{"formula": "TlGaPBi", "sg": "Cc", "xc": "DFT-PBEsol", "remark": "without LO-TO splitting", "highest optical phonon frequency at Γ [cm^-1]": 341}
{"formula": "tetragonal MgPt2Al", "sg": "P4/mmm, no. 123", "xc": "PET-OMAD-S (machine-learned potential)", "remark": "without LO-TO splitting", "highest optical phonon frequency at Γ [cm^-1]": 336}
{"formula": "Mg4ZnSn", "sg": "P4/mmm", "xc": "rVV10", "remark": "without LO-TO splitting", "highest optical phonon frequency at Γ [cm^-1]": 233}
{"formula": "monoclinic SrZrGe2O7", "sg": "C2, no. 5", "xc": "DFT-r2SCAN", "remark": "without LO-TO splitting", "highest optical phonon frequency at Γ [cm^-1]": 870}
{"formula": "rhombohedral BaSnO3", "sg": "R-3c, no. 167", "case": "at the lattice parameters of PbSnO3", "xc": "DFT-r2SCAN", "remark": "doubtful: this method may have relaxed the cell to another structure than the given one; without LO-TO splitting", "highest optical phonon frequency at Γ [cm^-1]": 682, "expt.": "BaSnO3 (cubic perovskite, Pm-3m): highest zone-centre phonon = 723 cm⁻¹ (single crystal, LO3 mode, flux-grown, far-IR spectroscopy)"}
{"formula": "alpha-AgAlO2", "xc": "DFT-r2SCAN", "remark": "without LO-TO splitting", "highest optical phonon frequency at Γ [cm^-1]": 712, "expt.": "highest zone-centre phonon = 711 cm⁻¹ (3-layer polytype, powder, Raman)"}
{"formula": "monoclinic Na4IrO4", "sg": "C2/m, no. 12", "xc": "DFT-r2SCAN", "remark": "without LO-TO splitting", "highest optical phonon frequency at Γ [cm^-1]": 755}
{"formula": "tetragonal Pd2Ni4ZnCd5", "sg": "I4/mmm, no. 139", "case": "4.5 GPa", "xc": "DFT-r2SCAN", "remark": "without LO-TO splitting", "highest optical phonon frequency at Γ [cm^-1]": 246}
{"formula": "cubic TiPdCuGa", "sg": "F-43m, no. 216", "xc": "HSE12s", "remark": "without LO-TO splitting", "highest optical phonon frequency at Γ [cm^-1]": 240}
{"formula": "hexagonal Nb2BAs", "sg": "P6_3/mmc, no. 194", "xc": "PET-OMAD-S (machine-learned potential)", "remark": "without LO-TO splitting", "highest optical phonon frequency at Γ [cm^-1]": 613}
{"formula": "chalcopyrite ZnGeAs2", "case": "biaxially strained by +3.6% in the (110) plane, cell otherwise fixed", "xc": "PET-OMat-S (machine-learned potential)", "remark": "without LO-TO splitting", "highest optical phonon frequency at Γ [cm^-1]": 242, "expt.": "unstrained ZnGeAs2 (I-42d): highest zone-centre phonon = 276 cm⁻¹ (room-temperature micro-Raman)"}
{"formula": "tetragonal WCrN", "sg": "P4/nmm, no. 129", "xc": "MACE-MPA-0 (machine-learned potential)", "remark": "without LO-TO splitting", "highest optical phonon frequency at Γ [cm^-1]": 458}
{"formula": "Hg2Cd4SeTe5", "sg": "P3m1", "xc": "SOGGA", "remark": "without LO-TO splitting", "highest optical phonon frequency at Γ [cm^-1]": 184}
{"formula": "orthorhombic HgZnS2", "sg": "Pmn2_1, no. 31", "xc": "DFT-PBEsol", "remark": "without LO-TO splitting", "highest optical phonon frequency at Γ [cm^-1]": 319}
{"formula": "monoclinic Sr2SnI6", "sg": "C2/m, no. 12", "case": "biaxially strained by +3% in the (001) plane, cell otherwise fixed", "xc": "PET-OMat-S+D3(BJ) (machine-learned potential)", "remark": "without LO-TO splitting", "highest optical phonon frequency at Γ [cm^-1]": 136}
{"formula": "monoclinic Sc2GeTe4", "sg": "C2/m, no. 12", "xc": "DFT-r2SCAN", "remark": "without LO-TO splitting", "highest optical phonon frequency at Γ [cm^-1]": 243}
{"formula": "tetragonal Y2FeZnC", "sg": "P4/mmm, no. 123", "xc": "PET-OMat-S (machine-learned potential)", "remark": "without LO-TO splitting", "highest optical phonon frequency at Γ [cm^-1]": 719}
{"formula": "GaAlSb2", "sg": "P3m1", "xc": "PET-OMAD-S (machine-learned potential)", "remark": "without LO-TO splitting", "highest optical phonon frequency at Γ [cm^-1]": 309}
{"formula": "rhombohedral SbAlF6", "sg": "R-3, no. 148", "xc": "HISS", "remark": "without LO-TO splitting", "highest optical phonon frequency at Γ [cm^-1]": 632}
{"formula": "tetragonal TaP", "sg": "I4_1md, no. 109", "case": "biaxially strained by +1.6% in the (001) plane, cell otherwise fixed", "xc": "MACE-MPA-0 (machine-learned potential)", "remark": "without LO-TO splitting", "highest optical phonon frequency at Γ [cm^-1]": 320, "expt.": "unstrained TaP (non-centrosymmetric body-centred tetragonal (NbAs type), I41md): highest zone-centre phonon = 410.9 cm⁻¹ (single crystal, 300 K, polarized micro-Raman)"}
{"formula": "tetragonal Zr2Co", "sg": "I4/mcm, no. 140", "xc": "DFT-r2SCAN", "remark": "without LO-TO splitting", "highest optical phonon frequency at Γ [cm^-1]": 207}
{"formula": "rhombohedral Ag4CaSb2", "sg": "R-3m, no. 166", "xc": "PET-OMat-S (machine-learned potential)", "remark": "without LO-TO splitting", "highest optical phonon frequency at Γ [cm^-1]": 159}
{"formula": "monoclinic Mg2C3", "sg": "C2/m, no. 12", "xc": "DFT-r2SCAN", "remark": "without LO-TO splitting", "highest optical phonon frequency at Γ [cm^-1]": 1731}
{"formula": "trigonal InAl5N4P2", "sg": "P3m1, no. 156", "xc": "PET-MAD-S 1.6 (machine-learned potential)", "remark": "without LO-TO splitting", "highest optical phonon frequency at Γ [cm^-1]": 811}